Calculated properties

formula, space group, system, method, remark, atomic volume [A^3/atom], experimental value
Mg2Zn3O5, "Imm2, orthorhombic", -2.25% (001) biaxial strain, PBEsol, -, 12, -
MnIn2TiO6, "P-6m2, hexagonal", -, LDA, -, 11, -
CaCl2-type CaBr2, -, +2.4% (100) biaxial strain, PBEsol, -, 33, unstrained CaBr2 (Pnnm): volume 32.74 Å³/atom (diffraction)
MgGeN2, P3m1, -1.5% uniaxial strain along [0001], MACE-MPA-0 (machine-learned potential), -, 12, -
Te-I, -, "ε_[11-20] = -0.75%, uniaxial", r²SCAN, -, 36, unstrained Te (P3121): volume 33.94 Å³/atom (diffraction)
Sc3GaH12, "R-3m, rhombohedral", -, r²SCAN, -, 16, -
Mg2ZrSnO6, "Fm-3m, cubic", -, LDA, -, 13, -
wurtzite SiGe, -, -, r²SCAN, -, 21, -
Li2In2SiGe3O12, P1, -, MACE-MPA-0 (machine-learned potential), -, 12, -
ZrPtSe4, "P2/m, monoclinic", pressure: 2 GPa, rev-vdW-DF2, -, 22, -
Sr2TiSnO6, "Pmm2, orthorhombic", -, rigid-ion Morse (force field), doubtful, 13, -
CoV2S2Se2, "Cm, monoclinic", +0.5% (001) biaxial strain, PET-OMat-S (machine-learned potential), -, 16, -
GaBN2, "R3m, rhombohedral", pressure: 10 GPa, MS2, -, 8, -
nevskite (BiSe), -, -, PET-OMAD-S+D3(BJ) (machine-learned potential), -, 27, BiSe (Fm-3m): volume 26.87 Å³/atom (diffraction)
SiO2, "P6_322, hexagonal", +1.2% (0001) biaxial strain, PBE, -, 17, "unstrained SiO2 (P3221): volume 12.56 Å³/atom (298 K, diffraction)"
PtCoSi, "F-43m, cubic", -, r²SCAN, -, 14, -
HfSi5C6, "P3m1, trigonal", -, r²SCAN+rVV10, -, 11, -
Ge3SiO8, "Cmmm, orthorhombic", -, r²SCAN, -, 9, -
Ti3V3C2N4, C2/m, -2.4% biaxial strain in the (001) plane, PBE, -, 9, -
MnCoPt3Pd3, "P-4m2, tetragonal", -, PBE, -, 15, -
Ge3Sn, "P2_1/m, monoclinic", -, GFN1-xTB (tight binding), -, 26, -
Hg6Si2O7, "C2/m, monoclinic", "ε_[010] = -1%, uniaxial", CHGNet 0.3.0 (machine-learned potential), -, 19, unstrained Hg6Si2O7 (C2/m): volume 16.74 Å³/atom (diffraction)
BiAlSb2Te6, "R3m, rhombohedral", -, rev-vdW-DF2, -, 32, -
B12PbSn, "P4/mmm, tetragonal", -, PET-MAD-S 1.6 (machine-learned potential), -, 10, -
AsF5, "I4/m, tetragonal", -, r²SCAN+D3(BJ), -, 13, AsF5 (P63/mmc): volume 15.42 Å³/atom (diffraction)
wurtzite GaN, -, -, Stillinger-Weber (force field), -, 11, volume 11.52 Å³/atom (diffraction)
Ti4TaGa4Al, "C2/m, monoclinic", "ε_[001] = -1%, uniaxial", PBE, -, 16, -
cubic ZrO2, -, -, MS2, -, 11, volume 10.99 Å³/atom (diffraction)
InTe, Fm-3m, at 4 GPa, PBEsol, -, 27, InTe (Fm-3m) at ambient pressure: volume 29.22 Å³/atom (diffraction)
In2GaBAs4, I-4, -, PBEsol, -, 22, -
NaCl-type CdTe, -, -, LDA, -, 26, CdTe (F-43m): volume 34.01 Å³/atom (diffraction)
AlB7N6P2, "Cm, monoclinic", pressure: 3 GPa, PBE+D3(BJ), -, 10, -